Computed values

HfTiRh2 (space group P4/mmm, tetragonal) by r2SCAN meta-GGA => bulk modulus 199 GPa
MgVIr2 (space group P4/mmm, tetragonal) by r2SCAN meta-GGA => mean imaginary part of the interband dielectric function from 800 to 2500 nm 27
CuZnSe2 (space group R3m) by r2SCAN meta-GGA => occupation n_3d per Cu atom 9.6, occupied Cu 3d band centre relative to EF -2.32 eV, occupation n_3d per Zn atom 10, occupied Zn 3d band centre relative to EF -6.57 eV, occupation n_4p per Se atom 4.9, occupied Se 4p band centre relative to EF -2.80 eV
V2PTe2 (space group R-3m, rhombohedral) by r²SCAN+rVV10 => NN V–P separation 2.40 angstrom, NN V–Te separation 2.74 angstrom
SrCaAg2 (space group Pmma, orthorhombic) by r2SCAN meta-GGA => shear modulus 14.6 GPa, tensile modulus 38.3 GPa, Poisson's ratio ν 0.31, crystal density 4.87 g/cm^3, bulk modulus under hydrostatic loading 33.1 GPa, A^U 0.49
HgHfCl6 (space group R-3, rhombohedral) by r²SCAN+rVV10 shifted to the HSE06 gap => index of refraction at 589 nm for light polarized perpendicular to the c-axis 2.11, refractive index nc at 589 nm 2.13
EuBiV2O8 (space group I-4m2) by r2SCAN meta-GGA => calculated energy band gap 0.4 eV; vs experiment: EuBiV2O8 (alloy, I41/amd): band gap = 2.64 eV (diffuse reflectance)
Mg3Pd3In (space group R-3m, rhombohedral) by r2SCAN meta-GGA => principal EFG component Vzz at the Mg site 2.23 ×10²¹ V/m², ηQ(Mg) 0.07, magnitude of CQ(Mg) 10.7 MHz, frequency of the uppermost Mg NQR line 3.21 MHz, principal EFG component Vzz at the Pd site 7.86 ×10²¹ V/m², ηQ(Pd) 0.16
Zr5Co4Pt (space group P4/mmm) by r2SCAN meta-GGA => density of states at the Fermi level 0.75 per eV per atom
V2Se9 (space group C2/c) by r²SCAN+rVV10 => minimum Se–Se interatomic distance 2.29 angstrom, NN V–Se separation 2.53 angstrom
RbNaHfF6 (space group P-31c, trigonal) by r2SCAN meta-GGA => VB1–VB2 splitting 0.00 eV
Ag2ClF (space group Cmce, orthorhombic) by r2SCAN meta-GGA => occupation n_4d per Ag atom 9.9, centre of gravity of the occupied Ag 4d states with respect to the top of the valence band -2.08 eV, occupation n_3p per Cl atom 5.5, centre of gravity of the occupied Cl 3p states with respect to the top of the valence band -3.45 eV, occupation n_2p per F atom 5.7, centre of gravity of the occupied F 2p states with respect to the top of the valence band -3.74 eV
Cs2CuCl2F4 (space group I4/mmm, tetragonal) by r2SCAN meta-GGA => electron mass parallel to the c-axis 0.42 m_e
L12 TaCo3 (space group Pm-3m) by r2SCAN meta-GGA => Ta-site μ_spin magnitude (incl. SOC) 0.28 μ_B, Co-site μ_spin magnitude (incl. SOC) 0.84 μ_B, total spin moment M_spin with spin–orbit coupling (SOC) 1.83 μB per formula unit
Ba2InGa3 (space group Fmmm, orthorhombic) by r2SCAN meta-GGA => real permittivity ε′ at 633 nm 1.4, optical dielectric constant (imaginary part, 633 nm) 5.7
Mg2RuSn (space group P63/mmc) by r2SCAN meta-GGA => energy width ΔE of the hyperbolic window 0.00 eV, mean imaginary part of the interband dielectric function from 800 to 2500 nm 24
Sr2AgAu (space group Pmc21) by r2SCAN meta-GGA => Drude plasma energy ħΩ_p 3.47 eV, rms Fermi velocity ⟨v_F²⟩^(1/2) 5.30 ×10⁵ m/s, product of electrical resistivity ρ and carrier mean free path λ 23.0 ×10⁻¹⁶ Ω m², plasma frequency along the direction where it is lowest 2.93 eV, ωp,max 3.79 eV, ρλ product along the best axis 19.5 ×10⁻¹⁶ Ω m²
Na2SmYTe4 (space group P2/m, monoclinic) by r²SCAN+rVV10 => CBM effective mass 0.47 m_e
HfCoB4 (space group Cmmm, orthorhombic) by r2SCAN meta-GGA => elastic modulus c11 601 GPa, elastic modulus c12 135 GPa, elastic modulus c13 98.0 GPa, elastic modulus c22 589 GPa, elastic modulus c23 137 GPa, elastic modulus c33 406 GPa
SrLa4ON4 (space group I4/m, tetragonal) by r2SCAN meta-GGA => DOS effective mass md* of the conduction band 1.0 m_e, conduction band effective density of states Nc at 300 K 2.5e+19 per cm³, energy separation to the next conduction band 0.72 eV, hole effective mass mp* 0.97 m_e, hole DOS effective mass 4.9 m_e, effective density of states for holes at T = 300 K 2.7e+20 per cm³
ZnHfCl6 (space group P-31c, trigonal) by r²SCAN + SOC => r²SCAN energy gap with spin-orbit interaction 4.14 eV
BaBiSe2F (space group P4/nmm, tetragonal) by r²SCAN + SOC => r²SCAN energy gap with spin-orbit interaction 0.41 eV
Sr2Au2Ga (space group C2/c) by r2SCAN meta-GGA => average Bader volume per Sr atom 20.3 Å^3, average Bader volume per Au atom 31.2 Å^3, average Bader volume per Ga atom 26.4 Å^3
Sc4RuPd3 (space group P4/mmm, tetragonal) by r2SCAN meta-GGA => occupation n_3d per Sc atom 1.8, occupied Sc 3d band centre relative to EF -2.36 eV, occupation n_4d per Ru atom 7.6, occupied Ru 4d band centre relative to EF -2.10 eV, occupation n_4d per Pd atom 9.3, occupied Pd 4d band centre relative to EF -3.69 eV
NbV2B6 (space group P6/mmm, hexagonal) by r2SCAN meta-GGA => unscreened Drude plasma energy 6.03 eV, minimum Drude plasma frequency over polarization directions 5.55 eV, −ε1/ε2 at 633 nm 0.44, opaque-surface solar absorptance α_sol 35 %, light transmittance τv of a 10 nm layer 29 %, energy width ΔE of the hyperbolic window 0.00 eV
ScRhSb2 (space group P-3m1, trigonal) by HSE06 hybrid DFT => calculated E_gap with SO coupling 0.00 eV
Ta3WRu2 (space group P4/mmm, tetragonal) by r2SCAN meta-GGA => ρλ figure of merit along the worst transport axis 25.9 ×10⁻¹⁶ Ω m², transport spin polarization 10 %
Nb5Ir4Pt (space group P4/mmm, tetragonal) by r2SCAN meta-GGA => ε″ (interband, 3 eV) 24, ε″ (interband, 5 eV) 14
La6Ir2AuTe3 (space group C2/m, monoclinic) by r²SCAN+rVV10 => formation enthalpy -1.3 eV/atom
Na3Li3Cr2F12 (space group Ia-3d, cubic) by r²SCAN+U => principal EFG component Vzz at the Na site -0.35 ×10²¹ V/m², ηQ(Na) 0.90, magnitude of CQ(Na) 0.874 MHz, frequency of the uppermost Na NQR line 0.492 MHz, principal EFG component Vzz at the Li site -0.02 ×10²¹ V/m², ηQ(Li) 0.00
ZnGaAsS (space group R3m, rhombohedral) by r2SCAN meta-GGA => r²SCAN bandgap excluding SOC 1.49 eV
TaZn8 (space group I4/mmm, tetragonal) by r2SCAN meta-GGA => principal EFG component Vzz at the Ta site -0.97 ×10²¹ V/m², ηQ(Ta) 0.00, magnitude of CQ(Ta) 74.7 MHz, frequency of the uppermost Ta NQR line 16.0 MHz